compound  symmetry  system  method  volume [Å³ per atom]  experiment
ZnNiCu  Imma  -  r²SCAN+rVV10  12.2  -
Sr2MgWO6  P-1  -  r²SCAN  12.4  -
Ba$_{4}$LiZn  P4/mmm  -  HSE06  48.1  -
YTiNi$_{4}$Ga$_{2}$  P$\bar{6}$m2  -  HSE06  14.6  -
SnGe$_{4}$C  I$\bar{4}$m2  under 1 GPa  r²SCAN  20.4  -
ordered Sr$_{0.5}$Ca$_{0.5}$HfN$_{2}$  P4mm  -  r²SCAN  16.2  -
CaMg$_{2}$H$_{6}$  P4/mmm  -  PBEsol  11.6  -
LiMgZrAu  F$\bar{4}$3m  -  PET-MAD-S 1.6 (machine-learned potential)  18.1  -
NaRhS$_{2}$  R$\bar{3}$m  -  LDA  20.5  -
MoCo  P4/mmm  +2% biaxial strain parallel to (001)  HSE06  12.8  -
pyrochlore Sc$_{2}$Si$_{2}$O$_{7}$  Fd$\bar{3}$m  under 2 GPa  PBEsol  9.0  Sc2Si2O7 (C2/m) at ambient pressure: volume 11.47 Å³/atom (diffraction)
Ge2SeTe  R3m  +3% uniaxial strain along [1-100]  r²SCAN+rVV10  27.0  -